Simulation summary

| Compound | Symmetry | Functional | Remark | Cell volume per atom [Å^3/atom] | measured |
|---|---|---|---|---|---|
| tantalum monoboride | Cmcm | PET-OMat-S (machine-learned potential) | - | 11.4 | volume = 11.21 Å³/atom (diffraction) |
| Al$_3$Ni$_2$Ru$_4$SiTi$_2$ | I4mm | PET-OMat-S (machine-learned potential) | - | 13.4 | - |
| BCoNi | Fdd2 | PBEsol | - | 9.1 | - |
| Zr4SnC2Se | P-6m2 | PET-MAD-S 1.6 (machine-learned potential) | - | 17.3 | - |
| NaAg11Sb4O16 | P2 | SevenNet-0 (machine-learned potential) | - | 14.5 | - |
| BCSc$_2$Ta | C2 | r2SCAN | - | 15.4 | - |
| ordered YGaI$_{0.5}$Cl$_{3.5}$ | P1 | r²SCAN+rVV10 | - | 31.6 | - |
| AlLa$_2$Mg | P4/mmm | r²SCAN+D3(BJ)-ATM | - | 29.1 | - |
| AsHf$_2$Ni | P2$_1$/m | HSE06 | - | 17.1 | - |
| ordered CuInTe$_{1.5}$S$_{0.5}$ | C2 | optPBE-vdW | - | 29.1 | - |
| NiI3 | R-3 | r²SCAN+D3(BJ) | - | 31.9 | - |
| Co$_2$GeLaScSi | Imm2 | MACE-MPA-0 (machine-learned potential) | doubtful: it relaxed to a cell whose proportions differ from the given one's by over 8% | 18.3 | - |
| OsAl | Pm-3m | SevenNet-l3i5 (machine-learned potential) | - | 13.8 | - |
| Mo$_2$Ru$_5$W | Fmm2 | PET-OMat-S (machine-learned potential) | - | 14.6 | - |
| BaCaCuPt$_3$ | R3m | LDA | - | 18.5 | - |
| AlCoCr$_2$Y$_2$ | C2/m | PET-OMat-S (machine-learned potential) | - | 17.9 | - |
| ordered In$_{0.25}$Al$_{0.25}$Ga$_{0.5}$P$_{0.75}$As$_{0.25}$ | Pm | GFN1-xTB (tight binding) | - | 23.0 | - |
| As$_2$CuSe | P3m1 | LDA | - | 19.9 | - |
| CuRu$_2$Ti$_3$ | P4/mmm | SOGGA | - | 14.0 | - |
| Mn$_5$Si | P4/mmm | PBEsol | - | 10.5 | - |
| Cu2ZrTeS2 | C2/m | PBEsol | - | 19.7 | - |
| tetragonal Fe2B | I4/mcm | MACE-MPA-0 (machine-learned potential) | - | 9.0 | volume = 9.24 Å³/atom (diffraction) |
| ordered Al$_{0.5}$Ga$_{1.5}$Se$_3$ | Cm | PBEsol | - | 27.5 | - |
| chalcopyrite silver aluminum sulfide | - | r2SCAN | - | 21.2 | volume = 20.80 Å³/atom (diffraction) |